DFT results

| Crystal | Symmetry | Case | Method | Remark | Result | expt. |
|---|---|---|---|---|---|---|
| ruthenium zirconium nitride RuZrN₂ | P6̄m2 | - | DFT (PBE) | - | calculated band gap 0.00 eV | - |
| cesium rubidium tin iodide CsRbSnI₆ | F4̄3m | - | r²SCAN+D3(BJ) | - | heat of formation -1.29 eV atom⁻¹ | - |
| AuSbAsBr | R3m | - | AM05 | - | electronic DOS in a window of about ±0.2 eV centered on the Fermi energy 0.639 states/eV per atom; mean Fermi velocity ⟨v_F⟩ 5.325 10⁵ m/s | - |
| zinc blende cadmium sulfide | F4̄3m | - | Stillinger-Weber (force field) | - | speed of sound (longitudinal, polycrystalline) 4.913 km s⁻¹; v_t (polycrystal) 2.937 km s⁻¹; Debye temperature (elastic) 331.6 K | CdS (hexagonal, point group 6mm, P63mc): longitudinal speed of sound 4500 m/s (single crystal, extensional mode), transverse speed of sound 1800 m/s (single crystal, shear mode); CdS (wurtzite, P63mc): Debye temperature 220 K |
| Ni₃Pd intermetallic | Fm3̄m | under 2.5 GPa pressure | r2SCAN meta-GGA | - | electronic DOS in a window of about ±0.2 eV centered on the Fermi energy 1.018 states/eV per atom; mean Fermi velocity ⟨v_F⟩ 3.630 10⁵ m/s; spin polarization around the Fermi energy -72.10 %; maximum spin magnetic moment on a single atom 0.805 μB | - |
| Sn₂GeGa | Cm | keeping the Sn₂GeSi lattice | MS2 | - | electronic DOS in a window of about ±0.2 eV centered on the Fermi energy 0.421 states/eV per atom; mean Fermi velocity ⟨v_F⟩ 9.906 10⁵ m/s | - |
| hafnium aluminum carbide HfAlC₂ | R3̄m | - | SevenNet-0 (machine-learned potential) | - | Voigt–Reuss–Hill shear modulus 110.3 GPa; Young's modulus E in the Hill approximation 283.2 GPa; elastic tensor component C11 414.6 GPa; elastic tensor component C12 158.3 GPa; elastic tensor component C13 123.9 GPa; elastic tensor component C33 339.0 GPa | - |
| TaSi₂C₃ | Imm2 | +3% biaxial strain parallel to (001), zero out-of-plane strain | rev-vdW-DF2 | - | electronic DOS in a window of about ±0.2 eV centered on the Fermi energy 0.229 states/eV per atom; total energy per atom referenced to zero strain 25.79 meV per atom; mean in-plane stress (negative in compression) 11.16 GPa | - |
| cesium lanthanum oxide CsLaO₂ | P4mm | - | DFT-LDA | - | a-axis lattice constant 4.361 Å; calculated density 6.114 g/cm3; avg. NN distance r_NN 2.410 Å | - |
| In₃Ga₃P₄Sb₂ | Cm | - | vdW-DF | - | heat of formation -0.22 eV atom⁻¹ | - |
| ordered Hg₀.₅Zn₀.₅F₂ | Cmmm | - | SevenNet-0 (machine-learned potential) | - | atomic volume 14.7 Å³/atom | - |
| zirconium hafnium tin telluride Zr₂HfSnTe₈ | - | two-dimensional (2D) nanosheet | DFT (PBE) | - | a-axis lattice constant 7.009 Å; length of lattice vector b 8.101 Å; avg. NN distance r_NN 2.904 Å; thickness d from the bottommost to the topmost atom 3.576 Å; shortest Sn–neighbor distance in the first coordination shell 3.035 Å; distance from Sn to its farthest first-shell neighbor 3.054 Å | - |
| RuCuAl intermetallic | I4mm | - | PET-OMat-S (machine-learned potential) | - | heat of formation -0.18 eV atom⁻¹ | - |
| lithium tungsten oxide Li₂W₃O₉ | P3̄m1 | - | DFT (PBEsol) | - | electronic DOS in a window of about ±0.4 eV centered on the Fermi energy 0.162 states/eV per atom | - |
| AlBN₂ | P3m1 | - | r2SCAN meta-GGA | - | calculated band gap 4.25 eV | - |
| molybdenum diselenide | - | two-dimensional (2D) nanosheet, +1% in-plane biaxial strain | LAK | - | ionization potential (IP) 5.61 eV | - |
| CdSnPSb | R3m | - | PET-OMat-S (machine-learned potential) | - | elastic tensor component C44 10.20 GPa | - |
| iron telluride | Cmme | biaxially strained by -2.4% in the (001) plane | rev-vdW-DF2 | - | a-axis lattice constant 5.061 Å; length of lattice vector b 5.235 Å; lattice constant c 6.409 Å; calculated density 7.177 g/cm3; avg. NN distance r_NN 2.529 Å; shortest Te–neighbor distance in the first coordination shell 2.529 Å | unstrained FeTe (tetragonal, P4/nmm): density 6.8 g/cm³ (298 K) |
| TaSnS₃Se | P3m1 | - | PBE+D3(BJ) | - | electronic DOS in a window of about ±0.2 eV centered on the Fermi energy 0.450 states/eV per atom | - |
| hafnium oxide | - | two-dimensional (2D) nanosheet | HSE06@PBE | - | ionization potential (IP) 7.91 eV | - |
| lead indium sulfide Pb₃In₂S₆ | P3m1 | - | rev-vdW-DF2 | - | atomic volume 28.8 Å³/atom | - |
| hafnium niobium nitride Hf₃Nb₅N₈ | Fmm2 | - | DFT (PBEsol) | doubtful: the average over energy may be far from the value at the Fermi level itself, and can even change the other way | electronic DOS in a window of about ±0.4 eV centered on the Fermi energy 0.332 states/eV per atom | - |
| potassium tantalum bismuth oxide K₃TaBi₂O₉ | P4/mmm | - | TPSS | doubtful: it includes the strain energy of another functional's geometry | heat of formation -1.61 eV atom⁻¹ | - |
| chromium iridium silicide Cr₄Ir₇Si₆ | Im3̄m | - | DFT (PBE) | - | heat of formation -0.41 eV atom⁻¹ | - |
| FeTaP2I2 | P-6m2 | -0.8% biaxial strain in the (0001) plane | PBE+D3(BJ) | - | perpendicular strain ε_⊥ along the (0001) normal 0.088 % | - |
| sodium iron trifluoride | Cmcm | - | MACE-MPA-0 (machine-learned potential) | - | atomic volume 12.8 Å³/atom | volume 11.95 Å³/atom (300 K, diffraction) |
| ordered TlCl₀.₅I₀.₅ | - | two-dimensional (2D) nanosheet | rSCAN | doubtful | electron affinity (EA) 2.61 eV | - |
| ordered CdSe₀.₇₅Te₀.₂₅ | P3m1 | - | r²SCAN+SOC | - | calculated smallest valence-to-conduction band gap at the same k-point 0.306 eV | - |
| LuYSc2O6 | Imm2 | - | MACE-MPA-0 (machine-learned potential) | without LO-TO splitting | maximum zone-center phonon frequency (no LO-TO splitting) 661 cm⁻¹ | - |
| In₂Al₃NP₄ | Cm | biaxially strained by -1% in the (010) plane | DFT (PBEsol) | doubtful | effective mass of electrons 0.18 m_0 | - |
| niobium vanadium nitride NbVN₂ | P3m1 | biaxially strained by -0.5% in the (0001) plane | WC | - | electronic DOS in a window of about ±0.2 eV centered on the Fermi energy 0.376 states/eV per atom | - |
| ordered Zr₀.₇₅Hf₀.₂₅O₂ | P4̄m2 | biaxially strained by +2% in the (001) plane | DFT (PBEsol) | - | atomic volume 11.4 Å³/atom | - |